Relaxed structures from a DFT study of vanadium (V, which isn't a vacancy) on B's site in BN (F-43m)

They can include metastable forms and reference structures, such as a clean host or a free molecule. Learned potentials proposed many of the starting structures, and made any amorphous part.

A periodic cell (B63N64V, charge -2, net moment 4 μB), relaxed in DD-RSH-CAM:
128
Lattice="-7.2194 0 7.2194 0 7.2194 7.2194 -7.2194 7.2194 0" pbc="T T T"
N -2.707 2.704 2.705
N -4.515 4.513 2.704
N -6.321 6.32 2.713
N -8.118 8.116 2.711
B -3.61 3.61 3.609
B -5.42 5.422 3.608
B -7.219 7.217 3.606
B -9.017 9.018 3.608
N -4.513 2.706 4.511
N -6.317 4.511 4.511
N -2.707 4.512 4.512
N -8.124 6.315 4.514
N -4.514 6.315 4.51
N -9.927 8.121 4.511
N -6.317 8.121 4.514
N -8.123 9.924 4.51
B -5.418 3.607 5.419
B -7.221 5.412 5.412
B -3.61 5.422 5.421
B -9.027 7.217 5.412
B -5.413 7.218 5.412
B -10.832 9.02 5.42
B -7.219 9.024 5.412
B -9.017 10.828 5.421
N -6.32 2.714 6.316
N -8.124 4.513 6.314
N -4.513 4.511 6.314
N -9.924 6.314 6.314
N -6.318 6.316 6.316
N -2.72 6.32 6.319
N -11.727 8.117 6.317
N -8.122 8.119 6.316
N -4.517 8.121 6.314
N -9.927 9.924 6.314
N -6.317 9.921 6.314
N -8.118 11.717 6.319
B -7.222 3.605 7.222
B -9.027 5.411 7.22
B -5.412 5.411 7.221
B -10.833 7.215 7.223
B -7.221 7.217 7.22
B -3.609 7.216 7.218
B -9.027 9.026 7.221
B -5.413 9.025 7.219
B -10.829 10.829 7.229
B -7.221 10.829 7.22
B -9.034 12.623 7.248
B -12.606 9.055 7.259
N -8.12 2.719 8.118
N -9.927 4.512 8.121
N -6.316 4.514 8.122
N -11.72 6.319 8.118
N -8.122 6.316 8.12
N -4.517 6.314 8.122
N -9.924 8.122 8.122
N -6.319 8.119 8.12
N -2.715 8.116 8.117
N -8.124 9.921 8.122
N -4.514 9.923 8.121
N -11.701 9.955 8.122
N -9.958 11.701 8.122
N -6.321 11.72 8.117
N -13.365 8.3 8.283
N -8.291 13.363 8.291
B -9.019 3.608 9.02
B -10.831 5.421 9.019
B -7.221 5.411 9.028
B -12.624 7.247 9.029
B -9.028 7.218 9.028
B -5.412 7.217 9.027
B -14.407 9.043 9.036
B -10.827 9.028 9.032
B -7.222 9.025 9.027
B -3.609 9.018 9.019
B -12.628 10.83 9.032
B -9.031 10.823 9.03
B -5.421 10.828 9.019
B -10.835 12.626 9.029
B -7.252 12.619 9.039
B -9.043 14.399 9.045
N -8.124 4.511 9.925
N -9.927 6.315 9.925
N -6.316 6.315 9.922
N -8.123 8.122 9.923
N -4.513 8.12 9.926
N -9.928 9.925 9.926
N -6.318 9.924 9.926
N -11.732 11.729 9.926
N -11.704 8.122 9.954
N -13.537 9.954 9.955
N -8.124 11.701 9.955
N -9.956 13.533 9.954
B -9.017 5.422 10.831
B -10.831 7.228 10.83
B -7.224 7.215 10.835
B -12.629 9.028 10.833
B -9.033 9.028 10.826
B -5.418 9.02 10.833
B -14.43 10.827 10.831
B -10.831 10.826 10.83
B -7.231 10.83 10.828
B -12.631 12.624 10.826
B -9.029 12.626 10.834
B -10.828 14.426 10.829
N -8.119 6.319 11.717
N -9.957 8.122 11.7
N -6.32 8.118 11.729
N -11.732 9.925 11.73
N -8.125 9.957 11.698
N -13.535 11.7 11.7
N -9.928 11.729 11.729
N -11.701 13.531 11.699
B -9.03 7.245 12.627
B -10.835 9.028 12.629
B -7.263 9.062 12.606
B -12.629 10.824 12.63
B -9.033 10.832 12.63
B -14.413 12.626 12.625
B -10.825 12.623 12.631
B -12.598 14.392 12.605
N -8.298 8.316 13.361
N -13.35 13.357 13.362
N -9.961 9.957 13.535
N -11.7 11.697 13.535
V -7.226 7.214 14.416
B -9.039 9.048 14.408
B -10.832 10.827 14.429
B -12.618 12.623 14.412

A periodic cell (B63N64V, charge -4, net moment 2 μB), relaxed in DD-RSH-CAM with forces of up to 0.17 eV/Å left:
128
Lattice="-7.2194 0 7.2194 0 7.2194 7.2194 -7.2194 7.2194 0" pbc="T T T"
N -2.707 2.704 2.703
N -4.515 4.513 2.703
N -6.321 6.32 2.713
N -8.119 8.117 2.712
B -3.61 3.613 3.609
B -5.422 5.418 3.609
B -7.22 7.22 3.61
B -9.018 9.014 3.61
N -4.513 2.706 4.51
N -6.319 4.512 4.51
N -2.707 4.512 4.511
N -8.125 6.314 4.512
N -4.515 6.316 4.509
N -9.927 8.119 4.51
N -6.317 8.121 4.513
N -8.122 9.924 4.51
B -5.418 3.612 5.42
B -7.223 5.409 5.412
B -3.612 5.418 5.421
B -9.026 7.22 5.411
B -5.413 7.222 5.412
B -10.831 9.015 5.42
B -7.22 9.021 5.411
B -3.615 9.026 5.41
B -9.018 10.829 5.421
N -6.32 2.717 6.316
N -8.124 4.513 6.313
N -4.513 4.511 6.315
N -9.924 6.314 6.313
N -6.318 6.315 6.316
N -2.723 6.319 6.317
N -11.725 8.117 6.317
N -8.123 8.12 6.316
N -4.517 8.122 6.314
N -9.927 9.924 6.314
N -6.316 9.921 6.313
N -8.119 11.715 6.318
B -7.222 3.611 7.222
B -9.027 5.408 7.22
B -5.411 5.407 7.223
B -10.83 7.218 7.222
B -7.22 7.221 7.221
B -3.611 7.221 7.22
V -0.002 7.212 7.21
B -9.028 9.023 7.222
B -5.413 9.021 7.22
B -10.829 10.831 7.228
B -7.219 10.829 7.22
B -9.035 12.62 7.246
B -12.609 9.051 7.254
N -8.12 2.721 8.118
N -9.927 4.512 8.119
N -6.315 4.513 8.122
N -11.718 6.32 8.118
N -8.122 6.316 8.119
N -4.516 6.314 8.122
N -9.925 8.122 8.121
N -6.319 8.119 8.12
N -2.717 8.116 8.117
N -8.125 9.922 8.122
N -4.514 9.924 8.119
N -11.7 9.956 8.123
N -9.958 11.701 8.121
N -6.322 11.718 8.116
N -13.362 8.305 8.285
N -8.293 13.361 8.287
B -9.018 3.614 9.02
B -10.829 5.418 9.019
B -7.22 5.407 9.027
B -12.626 7.249 9.027
B -9.027 7.221 9.028
B -5.411 7.22 9.027
B -14.412 9.038 9.032
B -10.827 9.027 9.032
B -7.222 9.022 9.027
B -3.612 9.013 9.019
B -12.627 10.833 9.032
B -9.031 10.827 9.03
B -5.422 10.829 9.019
B -10.834 12.621 9.029
B -7.25 12.62 9.032
B -9.039 14.406 9.038
N -8.122 4.512 9.925
N -9.927 6.317 9.924
N -6.315 6.314 9.923
N -8.124 8.123 9.923
N -4.513 8.119 9.925
N -9.928 9.926 9.926
N -6.319 9.924 9.925
N -11.732 11.729 9.926
N -11.704 8.123 9.955
N -13.536 9.953 9.957
N -8.124 11.702 9.955
N -9.955 13.533 9.954
B -9.019 5.418 10.83
B -10.831 7.233 10.832
B -7.222 7.219 10.832
B -12.629 9.026 10.834
B -9.032 9.025 10.827
B -5.419 9.015 10.831
B -14.429 10.829 10.832
B -10.83 10.83 10.832
B -7.232 10.832 10.829
B -12.631 12.621 10.827
B -9.03 12.623 10.833
B -10.828 14.429 10.83
N -8.119 6.319 11.716
N -9.955 8.122 11.702
N -6.32 8.118 11.727
N -11.731 9.926 11.73
N -8.126 9.957 11.697
N -13.536 11.701 11.7
N -9.928 11.729 11.729
N -11.702 13.53 11.699
B -9.028 7.247 12.63
B -7.258 9.054 12.612
B -12.628 10.827 12.63
B -9.033 10.834 12.63
B -14.413 12.624 12.628
B -10.827 12.62 12.631
B -12.604 14.4 12.61
N -8.295 8.31 13.364
N -13.354 13.357 13.362
N -9.96 9.957 13.535
N -11.701 11.698 13.535
B -9.033 9.039 14.414
B -10.831 10.83 14.427
B -12.624 12.625 14.416

A periodic cell (B63N64V, charge -3, net moment 5 μB), relaxed in DD-RSH-CAM:
128
Lattice="-7.2194 0 7.2194 0 7.2194 7.2194 -7.2194 7.2194 0" pbc="T T T"
V -7.22 7.219 0.004
N -2.706 2.705 2.703
N -4.515 4.513 2.702
N -6.321 6.319 2.719
N -8.119 8.118 2.719
B -3.61 3.609 3.607
B -5.423 5.421 3.608
B -7.22 7.218 3.608
B -9.017 9.016 3.608
N -4.514 2.705 4.51
N -6.318 4.512 4.511
N -2.707 4.512 4.51
N -8.124 6.314 4.514
N -4.514 6.316 4.511
N -9.926 8.12 4.511
N -6.315 8.123 4.513
N -8.122 9.925 4.511
B -5.421 3.607 5.424
B -7.222 5.411 5.412
B -3.609 5.42 5.424
B -9.027 7.217 5.412
B -5.412 7.22 5.412
B -10.83 9.017 5.424
B -7.218 9.026 5.412
B -9.018 10.83 5.424
N -6.32 2.719 6.318
N -8.124 4.514 6.313
N -4.513 4.511 6.315
N -9.924 6.315 6.313
N -6.318 6.316 6.316
N -2.721 6.318 6.318
N -11.719 8.119 6.317
N -8.122 8.121 6.316
N -4.516 8.122 6.313
N -9.927 9.926 6.315
N -6.316 9.922 6.313
N -8.12 11.718 6.318
B -7.22 3.606 7.219
B -9.027 5.411 7.217
B -5.411 5.41 7.221
B -10.832 7.219 7.219
B -7.22 7.218 7.219
B -3.608 7.218 7.219
B -12.622 9.035 7.25
B -9.029 9.027 7.221
B -5.413 9.026 7.217
B -10.83 10.828 7.229
B -7.22 10.831 7.219
B -9.037 12.621 7.25
N -8.118 2.719 8.116
N -9.926 4.512 8.118
N -6.316 4.514 8.122
N -11.719 6.32 8.116
N -8.121 6.317 8.119
N -4.516 6.314 8.122
N -9.924 8.123 8.122
N -6.318 8.12 8.119
N -2.721 8.117 8.116
N -8.124 9.922 8.122
N -4.514 9.925 8.118
N -11.702 9.956 8.123
N -9.957 11.7 8.123
N -6.322 11.718 8.116
N -13.359 8.298 8.299
N -8.301 13.358 8.3
B -9.017 3.608 9.018
B -10.83 5.421 9.018
B -7.218 5.41 9.028
B -12.628 7.246 9.033
B -9.028 7.22 9.028
B -5.411 7.217 9.028
B -14.411 9.03 9.033
B -10.828 9.029 9.033
B -7.222 9.027 9.028
B -3.61 9.015 9.018
B -12.628 10.83 9.033
B -9.031 10.826 9.033
B -5.423 10.829 9.018
B -10.832 12.627 9.033
B -7.248 12.627 9.033
B -9.032 14.41 9.033
N -8.122 4.511 9.923
N -9.927 6.316 9.923
N -6.316 6.314 9.921
N -8.124 8.123 9.921
N -4.513 8.12 9.923
N -9.928 9.926 9.927
N -6.318 9.926 9.923
N -11.732 11.73 9.927
N -11.701 8.122 9.956
N -13.535 9.957 9.956
N -8.124 11.7 9.956
N -9.958 13.533 9.956
B -9.018 5.42 10.828
B -10.83 7.23 10.829
B -7.22 7.219 10.83
B -12.628 9.029 10.83
B -9.03 9.029 10.827
B -5.421 9.017 10.827
B -14.427 10.828 10.829
B -10.83 10.828 10.83
B -7.232 10.829 10.829
B -12.629 12.627 10.827
B -9.031 12.627 10.831
B -10.829 14.426 10.829
N -8.12 6.318 11.715
N -9.957 8.122 11.7
N -6.32 8.119 11.715
N -11.731 9.927 11.73
N -8.123 9.956 11.7
N -13.536 11.7 11.7
N -9.928 11.729 11.73
N -11.702 13.534 11.7
B -9.035 7.248 12.624
B -10.831 9.029 12.63
B -7.25 9.032 12.624
B -12.629 10.827 12.63
B -9.03 10.83 12.63
B -14.409 12.624 12.624
B -10.828 12.627 12.63
B -12.624 14.408 12.624
N -8.299 8.297 13.354
N -13.36 13.36 13.354
N -9.957 9.956 13.534
N -11.702 11.7 13.534
B -9.028 9.026 14.41
B -10.829 10.828 14.424
B -12.631 12.63 14.41

A periodic cell (B63N64V, charge -4, net moment 4 μB), relaxed in DD-RSH-CAM with forces of up to 0.17 eV/Å left:
128
Lattice="-7.2194 0 7.2194 0 7.2194 7.2194 -7.2194 7.2194 0" pbc="T T T"
V -7.22 7.219 0.009
N -2.706 2.705 2.702
N -4.514 4.513 2.703
N -6.32 6.319 2.717
N -8.119 8.118 2.717
B -3.61 3.609 3.605
B -5.424 5.421 3.604
B -7.22 7.218 3.606
B -9.016 9.015 3.604
N -4.513 2.705 4.51
N -6.316 4.513 4.511
N -2.707 4.512 4.51
N -8.124 6.314 4.513
N -4.514 6.315 4.51
N -9.926 8.122 4.51
N -6.316 8.123 4.513
N -8.124 9.924 4.51
B -5.422 3.607 5.428
B -7.221 5.411 5.414
B -3.609 5.42 5.427
B -9.028 7.217 5.414
B -5.412 7.219 5.414
B -10.831 9.017 5.428
B -7.219 9.026 5.414
B -9.018 10.829 5.428
N -6.32 2.721 6.318
N -8.124 4.516 6.313
N -4.513 4.511 6.313
N -9.924 6.315 6.313
N -6.317 6.316 6.315
N -2.72 6.318 6.316
N -11.719 8.119 6.317
N -8.123 8.121 6.315
N -4.516 8.122 6.313
N -9.927 9.926 6.314
N -6.316 9.92 6.313
N -8.121 11.716 6.317
B -7.22 3.608 7.217
B -9.027 5.411 7.215
B -5.41 5.409 7.218
B -10.832 7.218 7.217
B -7.22 7.219 7.216
B -3.608 7.218 7.217
B -12.624 9.035 7.248
B -9.029 9.027 7.218
B -5.412 9.026 7.215
B -10.83 10.828 7.225
B -7.22 10.829 7.217
B -9.035 12.621 7.248
N -8.118 2.72 8.116
N -9.926 4.512 8.12
N -6.316 4.516 8.122
N -11.72 6.32 8.116
N -8.122 6.317 8.119
N -4.516 6.314 8.121
N -9.924 8.123 8.121
N -6.317 8.12 8.119
N -2.72 8.117 8.116
N -8.124 9.922 8.122
N -4.513 9.925 8.121
N -11.7 9.956 8.121
N -9.959 11.7 8.12
N -6.322 11.716 8.116
N -13.358 8.304 8.3
N -8.301 13.353 8.3
B -9.016 3.608 9.02
B -10.831 5.421 9.019
B -7.218 5.41 9.032
B -12.63 7.248 9.032
B -9.029 7.22 9.032
B -5.411 7.216 9.032
B -14.41 9.03 9.033
B -10.828 9.03 9.035
B -7.222 9.027 9.031
B -3.609 9.015 9.02
B -12.628 10.829 9.035
B -9.031 10.827 9.035
B -5.424 10.829 9.02
B -10.831 12.626 9.035
B -7.249 12.626 9.033
B -9.029 14.408 9.032
N -8.123 4.511 9.923
N -9.928 6.315 9.922
N -6.316 6.314 9.922
N -8.124 8.123 9.921
N -4.512 8.121 9.923
N -9.926 9.926 9.926
N -6.317 9.926 9.922
N -11.732 11.73 9.926
N -11.701 8.123 9.957
N -13.536 9.958 9.958
N -8.123 11.698 9.958
N -9.959 13.533 9.957
B -9.018 5.42 10.824
B -10.83 7.23 10.827
B -7.221 7.218 10.829
B -12.629 9.031 10.828
B -9.03 9.029 10.826
B -5.422 9.017 10.825
B -14.428 10.827 10.828
B -10.829 10.828 10.827
B -7.23 10.829 10.828
B -12.629 12.627 10.825
B -9.03 12.626 10.828
B -10.829 14.426 10.828
N -8.121 6.317 11.715
N -9.958 8.121 11.7
N -6.319 8.119 11.714
N -11.731 9.927 11.731
N -8.121 9.957 11.698
N -13.537 11.7 11.698
N -9.928 11.728 11.73
N -11.702 13.535 11.7
B -9.031 7.249 12.629
B -10.83 9.03 12.634
B -7.251 9.033 12.628
B -12.63 10.826 12.633
B -9.029 10.829 12.633
B -14.409 12.623 12.628
B -10.828 12.627 12.633
B -12.628 14.408 12.629
N -8.298 8.3 13.353
N -13.36 13.356 13.353
N -9.959 9.958 13.534
N -11.701 11.699 13.533
B -9.026 9.027 14.407
B -10.83 10.828 14.423
B -12.634 12.629 14.407
